Computed values

compound	symmetry	system	experimental value	theory	remark	result
Ca2AlAsO6	Fm-3m, #225	at 6 GPa	-	DFT (r2SCAN)	-	cell parameter a 7.323 angstrom; density 4.703 g/cm3; average nearest-neighbor distance ⟨dNN⟩ 1.965 angstrom; average As-site bond length (6 nearest neighbors) 1.802 angstrom
ordered Hf0.25Zr0.75O2	Cmmm, #65	-	-	SevenNet-0 (machine-learned potential)	-	volume per atom 11.3 Å³ per atom
rock-salt SnSb	Fm-3m	-	-	PET-MAD-S 1.6 (machine-learned potential)	without LO-TO splitting	maximum zone-center phonon frequency (no LO-TO splitting) 28 cm-1
ZrTiN2	P-6m2	+0.75% biaxial strain in the (0001) plane	-	DFT (r2SCAN)	doubtful	mean magnitude of the group velocity on the Fermi surface 4.131 10⁵ m/s
YTaO4	P21	+1% biaxial strain in the (010) plane, other dimensions held	-	DFT (PBE)	-	E_strain 2.246 meV per atom; average of the two in-plane principal stresses (tension taken as positive) 3.292 GPa
Ti3Nb3C4Si2	P3m1, #156	-	-	AM05	-	E_form -0.81 eV per atom
δ-TiN	-	+0.75% (001) biaxial strain	-	GFN1-xTB (tight binding)	without LO-TO splitting	maximum zone-center phonon frequency (no LO-TO splitting) 299 cm-1
face-centered cubic Ag	-	at 4.5 GPa	Ag (Fm-3m) at ambient pressure: volume = 16.87 Å³/atom (diffraction)	PBE+D3(BJ)	-	volume per atom 16.2 Å³ per atom
Sr2AlNbO6	P4/mmm, #123	-	-	DFT (PBE)	-	volume per atom 12.3 Å³ per atom
TaW4Ti3	Cmmm	-	-	DFT (PBEsol)	-	volume per atom 16.0 Å³ per atom
SnSi4	Cm	-0.5% biaxial strain in the (010) plane	-	MACE-MPA-0 (machine-learned potential)	-	E_strain 0.547 meV per atom; average of the two in-plane principal stresses (tension taken as positive) -0.745 GPa
NiAl	C2/m, #12	-2% (010) biaxial strain	-	DFT (r2SCAN)	-	mean density of states in a window of roughly ±0.2 eV centred on EF 0.469 states/eV per atom; E_strain 8.859 meV per atom; average of the two in-plane principal stresses (tension taken as positive) -5.720 GPa